Simulation summary

| compound | space group | case | functional | result | experimental value |
|---|---|---|---|---|---|
| C15 HfNi2 | Fd-3m | - | PBEsol | lattice constant a 6.834 Å | a = 6.906 Å (diffraction) |
| Ti₃IrSi₄ | No. 26 | - | PBE | lattice constant a 3.798 Å; lattice constant b 9.768 Å; lattice constant c 6.275 Å | - |
| vanadium(IV) sulfide | - | two-dimensional crystal | PBEsol | lattice constant a 3.124 Å; height between the outermost atoms 2.938 Å | - |
| Zr₃Co₂Ni₂Si₅ | No. 25 | - | PBE | lattice constant a 4.023 Å; lattice constant b 4.024 Å; lattice constant c 11.67 Å | - |
| In3SbBi2 | P3m1 | - | PBEsol | lattice constant a 4.705 Å; lattice constant c 11.53 Å | - |
| wurtzite InP | P63mc | - | PBE | lattice constant a 4.206 Å; lattice constant c 6.901 Å; density 4.578 g/cm³; mean distance to the nearest neighbour 2.578 Å; shortest distance between two atoms 2.578 Å | InP (F-43m): density = 4.8 g/cm³ (given as specific gravity); InP (P63mc): a = 4.142, c = 6.801 Å (nanostructure, X-ray diffraction) |
| In4Se3S | C2/m | Pb substituting for In (site 4 of 4), 6.25% Pb | PBE+D3(BJ) | lattice constant a 34.01 Å; lattice constant b 4.014 Å; lattice constant c 6.967 Å; mean distance from the doped site to its 4 nearest neighbours 2.837 Å; change in volume per atom 1.321 % | - |
| CoNiGeSi | No. 31 | - | PBEsol | lattice constant a 3.209 Å; lattice constant b 5.267 Å; lattice constant c 5.783 Å | - |
| YScAl₂N₄ | No. 10 | substitutional Zn on the Al site (site 1 of 2), 1 in 8 | LDA | lattice constant a 5.271 Å; lattice constant b 3.112 Å; lattice constant c 5.395 Å; mean distance from the doped site to its 6 nearest neighbours 2.225 Å; change in volume per atom 0.847 % | - |
| R8 elemental silicon | No. 148 | substitutional Ge dopant (site 2 of 2), 1 in 32 | r2SCAN | lattice constant a 9.441 Å; lattice constant c 5.666 Å; mean distance from the doped site to its 4 nearest neighbours 2.431 Å; change in volume per atom 0.394 % | - |
| SnGeSi₂O₈ | No. 47 | - | PBE | lattice constant a 2.886 Å; lattice constant b 6.297 Å; lattice constant c 6.374 Å | - |
| rutile TiO2 | P42/mnm | P substituting for O, 1 in 16 | PBE | lattice constant a 4.911 Å; lattice constant c 2.963 Å; mean distance from the doped site to its 3 nearest neighbours 2.422 Å; change in volume per atom 10.71 % | - |
| tetragonal WSi2 | I4/mmm | V substituting for W, 11.1% V | PBE | lattice constant a 3.222 Å; lattice constant c 7.873 Å; mean distance from the doped site to its 10 nearest neighbours 2.600 Å; change in volume per atom -0.600 % | - |
| W₃S₅Se | - | two-dimensional crystal | PBEsol | lattice constant a 3.166 Å; lattice constant b 16.44 Å; height between the outermost atoms 3.312 Å | - |
| SrCu₂Ga | No. 166 | substitutional Cd on the Ga site, 25% Cd | r2SCAN | lattice constant a 4.304 Å; lattice constant c 15.96 Å; mean distance from the doped site to its 6 nearest neighbours 2.599 Å; change in volume per atom 2.752 % | - |
| RuCo₅Al₆ | No. 123 | - | PBE | lattice constant a 4.078 Å; lattice constant c 8.631 Å | - |